First-principles data

compound  space group  system  functional  remark  result  experiment
Cu2ZnAlSe4  I-42m  Cd substituting for Al, 1 in 4  DFT-HSE06  -  DOS near EF (about ±0.4 eV) 0.420 states/eV per atom  -
strontium arsenide (Sr3As2)  #71  -  DFT (LDA)  -  lowest zone-center optical phonon frequency (negative if imaginary) 67.73 1/cm  -
Fe2GeSi  P4/mmm  Sb substituting for Si, 1 in 8  DFT (LDA)  doubtful: the average over energy may be far from the value at the Fermi level itself, and can even change the other way  DOS near EF (about ±0.4 eV) 0.700 states/eV per atom  -
In2Al5P2As5  Cm  Pb substituting for In (next to 4 As), 1 in 6  SevenNet-0 (machine-learned potential)  -  energy of substitution 0.98 eV  -
CrB-type ScSi  #63  Bi replacing Sc (Bi_Sc), 12.5% Bi  rMS-RPBEl  -  DOS near EF (about ±0.4 eV) 0.481 states/eV per atom  -
indium gallium aluminum nitride (InGa3AlN5)  #160  neutral antisite In on the Ga sublattice (In_Ga) (site 3 of 3), 40-atom cell  DFT-HSE06  -  calculated maximum bandgap in the neighbourhood of the Fermi energy 2.010 eV; calculated E_LUMO − E_HOMO 2.010 eV  -
titanium tantalum nickel silicide (TiTaNi2Si2)  #38  neutral Si monovacancy (V_Si) (10-fold site), 24-atom cell, from the pure elements  DFT-r2SCAN  -  E_f 2.01 eV  -
ZrZn2Sb  I-4m2  -  DFT-PBEsol  without LO-TO splitting  highest-frequency Γ mode without LO–TO splitting 207 1/cm  -
cesium molybdenum bromide (Cs2MoBr6)  #225  Te replacing Br (Te_Br), 1 in 24  DFT-HSE06  -  DOS near EF (about ±0.4 eV) 0.013 states/eV per atom; total magnetic moment per cell 7 Bohr magnetons; largest atomic spin magnetic moment 1.654 Bohr magnetons  -
calcium tin selenide (Ca3SnSe4)  #123  (110) surface plane, 8.8 Å film  DFT-HSE06  -  calculated direct gap Eg,dir 1.380 eV  -
Bi2FInO4  #12  (010) surface plane, 5.1 Å film  vdW-DF-cx  -  electron affinity (EA) 4.03 eV  -
Zr2TiNi4Sb4  I-42m  -  SOGGA11-X  -  calculated maximum bandgap in the neighbourhood of the Fermi energy 1.841 eV; calculated E_LUMO − E_HOMO 1.841 eV  -
cesium strontium fluoride (CsSrF3)  #221  Cl replacing F (Cl_F), 1 in 21  DFT-PBEsol  -  energy of substitution 1.89 eV  -
TiRuIrSn intermetallic  #119  neutral antisite Ru on the Sn sublattice (Ru_Sn), 32-atom cell, from the pure elements  PET-OMat-S (machine-learned potential)  -  E_f 1.10 eV  -
Ca3Hg2P4  C2/m  -  DFT-HSE06  doubtful: the gap is so narrow that the bands may be inverted  electron effective mass m* 0.19 m_e  -
LaAgPb intermetallic  #186  (11-20) surface plane, 4.9 Å film  DFT-PBEsol  doubtful: the gap is so narrow that the bands may be crossed or inverted  calculated bandgap energy 0.09 eV  -
SnGe5Si8  R3m  neutral Si vacancy (site 8 of 8), 42-atom cell, from the pure elements  DFT-HSE06  doubtful: it includes the strain energy of another functional's geometry  E_f 3.97 eV  -
Cs3RbK2Sb2  P3m1  (11-20) surface, 9.2 Å film  DFT-PBEsol  -  ionization potential (IP) 2.46 eV  -
iron iridium boride (FeIrB)  #43  (010) surface plane, 9.7 Å film  MACE-MPA-0 (machine-learned potential)  -  surface formation energy 1.91 J m-2  -
Ba2Bi2O2Se3  C2/m  Sn substituting for Bi, 1 in 6  r2SCAN+D3(BJ)-ATM  -  total magnetic moment per cell 1 Bohr magnetons; largest atomic spin magnetic moment 0.110 Bohr magnetons  -
calcium copper antimonide (CaCu6Sb4)  #143  neutral Sb monovacancy (V_Sb) (7-fold site), 33-atom cell, from the pure elements  r2SCAN+SOC  doubtful: it includes the strain energy of another functional's geometry  E_f 0.53 eV  -
CaOSZn  #186  (11-20) surface plane, 9.3 Å film  DFT (LDA)  -  calculated direct gap Eg,dir 2.625 eV  bulk CaOSZn (P63mc): band gap 4.27 eV (powder, diffuse reflectance)
HfWZn4  F-43m  neutral W vacancy, 24-atom cell  DFT-PBEsol  doubtful: the average over energy may be far from the value at the Fermi level itself, and can even change the other way  DOS near EF (about ±0.4 eV) 0.552 states/eV per atom  -
HfCo5 intermetallic  #216  neutral Hf monovacancy (V_Hf), 24-atom cell  DFT-r2SCAN  -  average outward breathing displacement of the defect's nearest neighbours -0.082 Å; maximum host-atom displacement 0.207 Å  -
MnNiSe2O8  P-3m1  neutral Mn-on-Se antisite, 36-atom cell  DFT-r2SCAN  not the ground state  average outward breathing displacement of the defect's nearest neighbours 0.009 Å; maximum host-atom displacement 0.069 Å  -
scandium tin oxide (Sc3SnO)  #127  (100) surface plane, 6.2 Å film  r2SCAN+rVV10  -  surface formation energy 1.48 J m-2  -
Li3ClI2  Imm2  neutral Cl vacancy, 30-atom cell, from the pure elements  DFT-PBEsol  -  E_f 4.60 eV  -
Ag2CdGeS4  #33  Pb replacing Ge (Pb_Ge), 1 in 4  PET-MAD-S 1.6 (machine-learned potential)  -  energy of substitution 1.09 eV  -
hafnium tin selenide (HfSn2Se6)  #164  -  HSE06+D3(BJ)  -  calculated maximum bandgap in the neighbourhood of the Fermi energy 1.196 eV; calculated E_LUMO − E_HOMO 1.196 eV  -
Ti2GeO6  P42/mnm  (001) surface, 4.4 Å film  DFT-HSE06  -  calculated bandgap energy 2.90 eV  -
In5N2P3  Cm  neutral P interstitial, 30-atom cell, from the pure elements  DFT-r2SCAN  -  E_f 2.67 eV  -
calcium iron cobalt carbide (CaFeCoC2)  #119  Zr replacing Ca (Zr_Ca), 1 in 5  MACE-MPA-0 (machine-learned potential)  -  energy of substitution 0.09 eV  -